DFT results

According to PET-OMAD-S (machine-learned potential), anti-NiAs-type niobium mononitride (uniaxial [0001] strain of +2%) has a strain energy of 5.606 meV atom⁻¹ and a σ (uniaxial, tension positive) of 9.014 GPa.
At the PBEsol level, CsW3O9 [P6/mmm] (at 10 GPa) shows an electronic density of states near the Fermi level (within about 0.4 eV) of 0.114 states/eV per atom.
At the r2SCAN level, Ge2Sb2SeTe4 [Cm] (remark: doubtful: the gap is so narrow that the bands may be crossed or inverted) shows a calculated smallest valence-to-conduction band gap at the same k-point of 0.256 eV. In experiments on Ge2Sb2SeTe4 (alloy, R-3m), the band gap is 0.59 eV (film, FTIR reflectance and ellipsometry).
According to PET-MAD-S 1.6 (machine-learned potential), ordered Ta0.5Nb0.5P [Imm2] (remark: without LO-TO splitting) has a top zone-centre optical mode of 367 cm⁻¹.
At the PBEsol level, a free-standing 2D crystal of germanium monoselenide (biaxially strained in plane by +1.5%) shows a valence band maximum below the vacuum level of 4.52 eV.
At the PBEsol level, Mo2Co3Ni3 [P4mm] shows an electronic density of states near the Fermi level (within about 0.2 eV) of 1.183 states/eV per atom.
At the PBEsol level, zirconium germanate [Cmmm] shows a bulk elastic modulus of 218 GPa. Experiment gives ZrGeO4 (I41/a) a bulk modulus of 238 GPa (high-pressure angle-dispersive powder X-ray diffraction).
At the PBEsol level, BaMnSb2 [I4/mmm] shows a ΔHf of -0.52 eV per atom.
At the PBEsol level, NaAsSeTe [P3m1] shows a mean atomic volume of 33.0 A^3/atom.
According to WC, rammelsbergite (nickel diarsenide) ((001) biaxial strain, ε = +1.6%) has a mean atomic volume of 16.6 A^3/atom. In the lab, unstrained NiAs2 (Pnnm) shows a volume of 16.29 Å³/atom (diffraction).
At the LDA level, GaBAsP [R3m] shows a mean atomic volume of 16.7 A^3/atom.
At the r2SCAN level, cubic barium fluoride shows a ΔHf of -4.15 eV per atom. Experimentally, it has a formation enthalpy of -286.9 kcal/mol, or -4.147 eV/atom (single crystal, 298 K).
At the PW91 level, Rb2CdSe2O6 [R-3m] (remark: doubtful) shows a hole effective mass (harmonic mean over directions) of 7.204 m_e.
At the MACE-MPA-0 (machine-learned potential) level, NbV [Cmmm] (shear strain of +1.5% between the [100] and [001] directions) (remark: without LO-TO splitting) shows a top zone-centre optical mode of 193 cm⁻¹.
According to PET-OMAD-S (machine-learned potential), Ta6PtAl [Pm-3] has a ΔHf of -0.31 eV per atom.
At the PBEsol0 level, Pb3ZrTi2O9 [Pmm2] shows a calculated smallest valence-to-conduction band gap at the same k-point of 4.323 eV.
At the PET-OMat-S (machine-learned potential) level, NbVN2 [P3m1] shows a frequency of the lowest Γ-point optical mode (negative values denote imaginary frequencies) of 124.8 cm⁻¹.
At the Stillinger-Weber (force field) level, cinnabar-type CdTe [P3121] shows a Voigt–Reuss–Hill shear modulus of 5.98 GPa, a Young's modulus (Voigt–Reuss–Hill average) of 16.62 GPa, a ΔE relative to the WZ phase of 276.5 meV atom⁻¹, a ν_VRH of 0.390, an isotropic aggregate VP of 2.327 km/s and a polycrystalline shear wave velocity of 0.987 km/s. Experiment gives CdTe (F-43m) a shear modulus of 13.9 GPa (polycrystal). Experiment gives CdTe (zincblende, F-43m) a Young's modulus of 37 GPa, a Poisson's ratio of 0.41, a longitudinal speed of sound of 3.4 km/s (300 K) and a transverse speed of sound of 1.7 km/s (300 K).
At the SevenNet-l3i5 (machine-learned potential) level, stannite-type Cu2HgSnSe4 (uniaxial [001] strain of +1.5%) shows a strain energy of 0.549 meV atom⁻¹ and a σ (uniaxial, tension positive) of 0.466 GPa.
At the GFN1-xTB (tight binding) level, InGa4AlP6 [Cm] shows a Voigt–Reuss–Hill shear modulus of 36.83 GPa and a Young's modulus (Voigt–Reuss–Hill average) of 94.23 GPa.
According to rSCAN, GaAlAsSb [P3m1] has a mean atomic volume of 26.1 A^3/atom.
According to r2SCAN, YGa3 [Pm-3m] (on the lattice of YAl3) has a mean NN distance of 3.000 Å and an average Ga-site bond length (12 nearest neighbors) of 3.000 Å.
According to r2SCAN, Li2CoHfF8 [I-4] has a largest atomic spin magnetic moment of 2.790 Bohr magnetons.
According to PBE, Na2TeO [P31m] has a mass density of 3.265 g cm⁻³, a mean NN distance of 2.177 Å, a lattice parameter a of 8.052 Å, a c-axis length of 5.152 Å and a mean first-shell distance at the Te site of 2.035 Å.
At the PBE+D3(BJ) level, W2SeTe3 [P3m1] (at 3 GPa) (remark: without LO-TO splitting) shows a top zone-centre optical mode of 280 cm⁻¹.
At the PET-OMat-S (machine-learned potential) level, TiSi3C4 [P3m1] shows a ΔHf of -0.17 eV per atom.
At the PBEsol level, ScPb2TaO6 [Amm2] (+1.2% biaxial strain in the (010) plane) shows a frequency of the lowest Γ-point optical mode (negative values denote imaginary frequencies) of 45.49 cm⁻¹.
According to r2SCAN+D3(BJ)-ATM, TiPtS2Se2 [P2/m] has a mean atomic volume of 21.1 A^3/atom.
According to PBE, a free-standing 2D crystal of diarsenic trisulfide has a valence band maximum below the vacuum level of 5.58 eV.
At the GFN1-xTB (tight binding) level, ordered AlP0.25As0.75 [Pm] shows a frequency of the lowest Γ-point optical mode (negative values denote imaginary frequencies) of 46.54 cm⁻¹.
At the MACE-MPA-0 (machine-learned potential) level, AgAuO2 [P-3m1] (remark: without LO-TO splitting) shows a top zone-centre optical mode of 337 cm⁻¹.
According to PBEsol, GeSiS2Se2 [C2] (uniaxial [001] strain of +1%) has a mean atomic volume of 24.8 A^3/atom.